First-principles data

## orthorhombic K2SnBi2 (Ibam)
HSE results
computed minimum direct energy gap: 0.77 eV

## SrZnF4 (I41/a), temperature: 300
r²SCAN results
lattice contribution to the thermal conductivity at 300 K, maximized over direction (Boltzmann equation, r2SCAN functional): 1.96 W/mK
isotopically pure average lattice thermal conductivity at 300 K (r2SCAN, BTE): 1.86 W/mK
four-phonon scattering fraction for heat-carrying modes at 300 K from the Boltzmann transport equation with r2SCAN: 20 %
phonon mean free path at which the normalized cumulative κ_L reaches 0.5 (BTE with r2SCAN, T = 300 K): 5.9 nm

## cubic BaSnO3 (Pm-3m)
HSE results
computed minimum direct energy gap: 3.05 eV
volumetric mass density: 7.21 g/cm^3
decomposition energy ΔE_d (compound minus competing phases): -27 meV atom⁻¹
experiment: smallest direct gap 3.57 eV (cubic perovskite, single crystal, 300 K, STEM-EELS), density 7.238 g/cm³

## trigonal Tl2SnF6 (P-3m1)
HSE results
computed band gap: 5.35 eV

## TlRhO3 (R3c)
a learned potential, which relaxed it where DFT didn't results
MLIP equilibrium volume V_0: 11.45 Å3/atom
formation energy after relaxation with a machine-learned potential only: -0.836 eV per atom
energy relative to competing phases after MLIP-only relaxation: 32 meV atom⁻¹

## cotunnite-type SnCl2 (Pnma)
HSE results
computed minimum direct energy gap: 4.16 eV
experiment: band gap 3.9 eV

## monoclinic PbTiSiO5 (C2/c)
r²SCAN results
V/N: 12.4 Å3/atom

## Cd2ZnTe3 (Imm2)
r2SCAN+rVV10 with independent particles and r2SCAN+rVV10's gap, where absorption reaches 1 per μm results
photon energy at α = 1 × 10⁴ cm⁻¹: 1.40 eV

## rhombohedral BaZr2SnO6 (R3m)
HSE results
computed band gap: 3.94 eV

## trigonal AlSiTe3 (P-31m), temperature: 300
Boltzmann equation in r2SCAN+D4 results
direction-averaged lattice contribution to the thermal conductivity at 300 K from Boltzmann transport theory at the r2SCAN level: 4.67 W/mK
r2SCAN BTE phonon thermal conductivity κ_ph in the direction of poorest heat conduction at 300 K: 1.00 W/mK
fractional contribution of intermode tunnelling to κ_ph at T = 300 K from the phonon Boltzmann equation in r2SCAN: 3 %

## triclinic Y2Zr3O9 (P1)
r²SCAN results
electronic dielectric constant: 4.48
min ω_opt(Γ): 78 cm-1
max. Gamma-point phonon frequency (incl. LO/TO splitting): 801 cm-1
average frequency ω_avg of the polar lattice vibrations: 133 cm-1

## ScPtGe (Pnma)
r²SCAN results
degree of current spin polarization (negative when minority-spin dominated): 0.0 %
lowest plasma frequency ω_p along any direction: 3.34 eV
largest plasma energy ħω_p along any direction: 4.88 eV
ρλ: 17.8 10⁻¹⁶ Ω m²
ρλ along the best axis: 11.5 10⁻¹⁶ Ω m²
resistivity–mean free path product along the least favorable axis: 29.3 10⁻¹⁶ Ω m²